Simulation summary

tetragonal F<sub>3</sub>OSb in P4<sub>2</sub>/mnm was studied in HSE06, where its computed direct band gap equals 4.39 eV, its computed band-gap energy (incl. SOC) equals 4.16 eV and its computed minimum direct band gap with spin-orbit coupling equals 4.39 eV.
Within HSE06, monoclinic Ca<sub>3</sub>Ce<sub>2</sub>N<sub>6</sub>Zr in C2/m is found to have a computed direct band gap of 2.21 eV and a computed band-gap energy (incl. SOC) of 2.16 eV.
rhombohedral O<sub>5</sub>Sc<sub>2</sub>Zn<sub>2</sub> in R3m was studied in GW (G₀W₀@r²SCAN), where its computed direct band gap equals 4.68 eV, its quasi-particle pole strength at the valence band top equals 0.77, its Z<sub>CBM</sub> equals 0.83, its computed band-gap energy (incl. SOC) equals 4.67 eV and its computed minimum direct band gap with spin-orbit coupling equals 4.67 eV.
trigonal O<sub>9</sub>Sc<sub>2</sub>Sr<sub>3</sub>Te in P-3m1 was studied in HSE06, where its computed direct band gap equals 5.16 eV, its computed band-gap energy (incl. SOC) equals 5.09 eV and its computed minimum direct band gap with spin-orbit coupling equals 5.17 eV.
Within r²SCAN+rVV10, Ba2YScTe5 in Cmc21 is found to have a computed direct band gap of 1.45 eV and a computed band-gap energy (incl. SOC) of 1.07 eV.
K2Ga2As2O7 in P-3m1 was studied in r2SCAN, where its computed direct band gap equals 4.71 eV.
Rb$_{2}$KV$_{2}$F$_{7}$ in I4/mmm was studied in HSE06, where its computed direct band gap equals 3.40 eV.
rhombohedral Cl<sub>2</sub>CsIMn in R-3m was studied in HSE06, where its computed direct band gap equals 4.06 eV and its computed band-gap energy (incl. SOC) equals 3.77 eV.
Within r²SCAN+U, monoclinic Br<sub>6</sub>CeLi<sub>3</sub> in C2 is found to have a computed direct band gap of 2.13 eV.
cubic B<sub>7</sub>BrCu<sub>3</sub>O<sub>13</sub> boracite was studied in HSE06, where its computed direct band gap equals 3.16 eV.
Within HSE06, CdFe(SO4)2 in C2/m is found to have a computed direct band gap of 3.76 eV.
Within HSE06, Cu3Cr(PO4)4 in Pm is found to have a computed direct band gap of 1.52 eV.
orthorhombic Cl<sub>3</sub>Fr in Pnma was studied in HSE06, where its computed direct band gap equals 3.86 eV, its computed band-gap energy (incl. SOC) equals 3.77 eV and its computed minimum direct band gap with spin-orbit coupling equals 3.81 eV.
monoclinic AuI<sub>6</sub>Np in C2/m was studied in HSE06, where its computed direct band gap equals 1.44 eV.
Within HSE06, FrK2PtO2 in Pnnm is found to have a computed direct band gap of 1.64 eV.
orthorhombic IO<sub>4</sub>Sc<sub>3</sub> in Cmcm was studied in HSE06, where its computed direct band gap equals 4.79 eV, its computed band-gap energy (incl. SOC) equals 4.51 eV and its computed minimum direct band gap with spin-orbit coupling equals 4.55 eV.
In experiments on BaAl(BO3)F2 (P-62c), the optical gap is 7.52 eV (UV absorption edge). BaAl(BO3)F2 in P-62c was studied in HSE06, where its computed direct band gap equals 8.40 eV and its computed band-gap energy (incl. SOC) equals 8.30 eV.
Within HSE06, tetragonal AlPS<sub>4</sub> in I-4 is found to have a computed direct band gap of 3.77 eV and a computed band-gap energy (incl. SOC) of 3.49 eV.
monoclinic CrF<sub>4</sub>Rb in C2/c was studied in HSE06, where its computed direct band gap equals 5.02 eV.
monoclinic Ho<sub>2</sub>NdRb<sub>3</sub>Te<sub>6</sub> in C2/m was studied in r²SCAN+rVV10 (remark: 4f levels left out), where its computed direct band gap equals 2.15 eV.
Within HSE06, CsGdBeF6 in P21/m is found to have a computed direct band gap of 9.67 eV.
Within HSE06, YbAtF in P4/nmm is found to have a computed direct band gap of 2.66 eV, a computed band-gap energy (incl. SOC) of 2.01 eV and a computed minimum direct band gap with spin-orbit coupling of 2.03 eV.
Within HSE06, Zn5CsCl11 in C2/m is found to have a computed direct band gap of 5.40 eV and a computed band-gap energy (incl. SOC) of 5.30 eV.
triclinic C<sub>16</sub>H<sub>15</sub>ClN<sub>2</sub>OS in P-1 was studied in r²SCAN+rVV10, where its computed direct band gap equals 2.60 eV.